Crystal  Symmetry  System  observed  Theory  Remark  Result
Mg2SnGeO6  R3  -  -  PET-OMat-S (machine-learned potential)  -  V/N 10.9 A^3/atom
SrGa2Sn2  Imm2  -  -  DFT (LDA)  -  electronic density of states near the Fermi level (within about 0.2 eV) 0.414 states/eV per atom
Y2GeSiO7  Cm, No. 8  +0.75% uniaxial strain along [001]  -  MACE-MPA-0 (machine-learned potential)  -  V/N 14.0 A^3/atom
YSc2N3  C2/m, No. 12  +1.5% biaxial strain in the (001) plane  -  DFT-PBE  -  V/N 12.9 A^3/atom
Ge4O5  I4/m, No. 87  -  -  DFT-PBE  -  E_f -0.85 eV per atom
Hf2Zr4Ni3Pt3Ge6  P-4m2, No. 115  +2.25% shear strain between [100] and [001]  -  DFT-PBE  doubtful: it includes the strain energy of another functional's geometry  total energy per atom referenced to zero strain 2.451 meV per atom
Sc2AlN3  Immm, No. 71  -0.5% biaxial strain in the (001) plane  -  MS2  doubtful  CBM effective mass 0.33 m₀
LiScS2  R-3m, No. 166  -1% biaxial strain in the (0001) plane  -  PBE+D3(BJ)-ATM  -  total energy per atom referenced to zero strain 1.742 meV per atom; mean in-plane stress (negative in compression) -1.653 GPa
Pt2GeSi  Pmc2_1, No. 26  +0.75% biaxial strain in the (001) plane  -  DFT-PBE  -  maximum distance from Pt to its first-shell neighbors 3.014 Å; strain perpendicular to the (001) plane -0.734 %
SiSSe  P3m1, No. 156  -  -  PBE+D3(BJ)  -  V/N 19.3 A^3/atom
Eu2Pd4Bi5  P2_1/m, No. 11  -  -  PBE+U  -  E_f -0.51 eV per atom
tetragonal zirconia  -  at 5 GPa  -  DFT-PBE  -  CBM effective mass 0.79 m₀
ZrOs2  P6_3/mmc, No. 194  -1.2% biaxial strain in the (0001) plane  -  LAK  -  electronic density of states near the Fermi level (within about 0.4 eV) 0.792 states/eV per atom
HfZr3S8  P-4m2, No. 115  -  -  DFT-PBEsol  doubtful: it includes the strain energy of another functional's geometry  E_f -1.50 eV per atom
AgAlSeS  I2_12_12_1, No. 24  -  -  LAK  -  E_f -0.87 eV per atom
Nb4CN3  Amm2  Amm2 order  -  DFT-PBEsol  -  electronic density of states near the Fermi level (within about 0.4 eV) 0.340 states/eV per atom
CuF2  -  sheet, on the lattice of AgF2  -  PBE+U  -  max. atomic spin moment m_s 0.824 μB
cinnabar-type mercury telluride  -  -  HgTe (F-43m): shear modulus = 14.6 GPa (290 K, Hill average from single-crystal stiffnesses), Young's modulus = 39.4 GPa (290 K, Hill average from single-crystal stiffnesses)  PET-MAD-S 1.6 (machine-learned potential)  -  G_VRH 7.19 GPa; aggregate Young's modulus Y (VRH) 18.56 GPa; elastic stiffness constant C11 24.17 GPa; elastic stiffness constant C12 5.00 GPa; elastic stiffness constant C13 12.42 GPa; elastic stiffness constant C33 29.16 GPa
Zn7Se2Te5  R3m, No. 160  -2.4% biaxial strain in the (0001) plane  -  revTPSS  -  calculated energy gap 0.67 eV
InAlSb2  R3m, No. 160  -  -  WC  -  E_f -0.10 eV per atom
Na2CO3  C2/m  -  -  mBJ  doubtful  CBM effective mass 3.28 m₀
SnWO5  Pm, No. 6  -  -  CHGNet 0.3.0 (machine-learned potential)  -  V/N 14.2 A^3/atom
chalcopyrite magnesium silicon nitride  I-42d, No. 122  +0.8% uniaxial strain along [001]  -  DFT-PBE  -  total energy per atom referenced to zero strain 0.178 meV per atom; uniaxial stress (+ tensile, − compressive) 0.708 GPa
Hf3Si3N8  P-6, No. 174  -  -  PET-OMAD-S (machine-learned potential)  -  incompressibility 151 GPa
HfSnS2Se2  P3m1, No. 156  -3% biaxial strain in the (0001) plane  -  LDA (VWN)  -  calculated minimum direct band gap 1.012 eV
ZrMoS4  P-6m2, No. 187  -  -  rev-vdW-DF2  -  E_f -1.22 eV per atom
RbGaCuN2  P-4m2, No. 115  +3% uniaxial strain along [001]  -  PET-OMat-S (machine-learned potential)  -  V/N 18.1 A^3/atom
Ti3NbN4  I4/mmm  -  -  GFN1-xTB (tight binding)  -  V/N 8.5 A^3/atom
Ti7NiSi8  Cm, No. 8  at 16 GPa  -  PET-OMat-S (machine-learned potential)  -  V/N 13.4 A^3/atom
Ga8N5P3  P3m1, No. 156  -  -  rev-vdW-DF2  -  a 3.235 Å; ρ 4.425 g cm⁻³; mean distance to the closest neighbouring atom 2.070 Å
B2 YRh  -  -  -  DFT-PBE  -  incompressibility 108 GPa
BiTeI  P21/c  -  BiTeI (P3m1): formation enthalpy = -82.58 kJ/mol, or -0.2853 eV/atom (298 K, EMF data of Aliev and Babanly 2008)  PBE+D3(BJ)  -  E_f -0.44 eV per atom